{"formula": "Al4CN2O", "sg": "I-42m", "xc": "MS2", "formation energy [eV/atom]": -1.37}
{"formula": "CsLi₂I₃", "sg": "P-4m2, no. 115", "xc": "AM05", "mean electron effective mass [m_e]": 0.32}
{"formula": "MgRhCuZn", "sg": "Pmmm, no. 47", "xc": "r²SCAN", "volume [Å³/atom]": 13.7}
{"formula": "Li₃PuO₄", "sg": "I4/mmm, no. 139", "xc": "r²SCAN", "remark": "doubtful", "density of states within about 0.2 eV of the Fermi level [states/eV per atom]": 0.311, "spin polarisation near the Fermi level [%]": 100}
{"formula": "Cu₂CdSnO₄", "sg": "C2, no. 5", "xc": "r²SCAN+rVV10", "net magnetic moment [μB/atom]": 0.00}
{"formula": "Bi4As2Se3", "sg": "P-3m1", "case": "+1.5% uniaxial strain along [1-100], other dimensions held", "xc": "GAM", "calculated band gap [eV]": 0.43}
{"formula": "Mn2CoPt", "sg": "P4/mmm", "xc": "GGA-PBEsol", "volume [Å³/atom]": 13.0}
{"formula": "Co₂Ni₃Pd₃", "sg": "P2/m, no. 10", "case": "-2% axial strain in the [010] direction", "xc": "GGA-PBEsol", "calculated band gap [eV]": 0.00}
{"formula": "C2H3AgClN", "sg": "P21/m", "case": "at 4.5 GPa", "xc": "rev-vdW-DF2", "remark": "doubtful", "hole mass (harmonic mean over directions) [m_e]": 1.583}
{"formula": "Ca4RhAl3", "sg": "Pmm2", "case": "on the lattice of Ca4RhGa3", "xc": "r²SCAN", "density of states within about 0.2 eV of the Fermi level [states/eV per atom]": 0.558}
{"formula": "C₂₄H₂₀Si", "sg": "P-42₁c, no. 114", "case": "-1% (110) biaxial strain", "lab value": "unstrained C24H20Si (P-421c): volume 10.29 Å³/atom (293 K, diffraction)", "xc": "r²SCAN+D3(BJ)", "remark": "doubtful: the cell isn't fully relaxed", "volume [Å³/atom]": 9.4}
{"formula": "Au₃Al₅", "sg": "Pmmm, no. 47", "xc": "MACE-MPA-0 (machine-learned potential)", "remark": "without LO-TO splitting", "highest zone-center phonon frequency [cm-1]": 278}